First-principles data

| Crystal | Symmetry | experimental value | Theory | Average volume per atom [Å³/atom] |
|---|---|---|---|---|
| chalcopyrite ZnSiAs₂ | - | - | r²SCAN0 | 21.3 |
| rock-salt EuTe | - | volume 35.68 Å³/atom (diffraction) | RPBE | 36.9 |
| perovskite ZnKF₃ | - | volume 13.29 Å³/atom (diffraction) | vdW-DF2 | 14.4 |
| Li₄GeS₄ | Pnma, No. 62 | volume 18.59 Å³/atom (diffraction) | r²SCAN0 | 18.4 |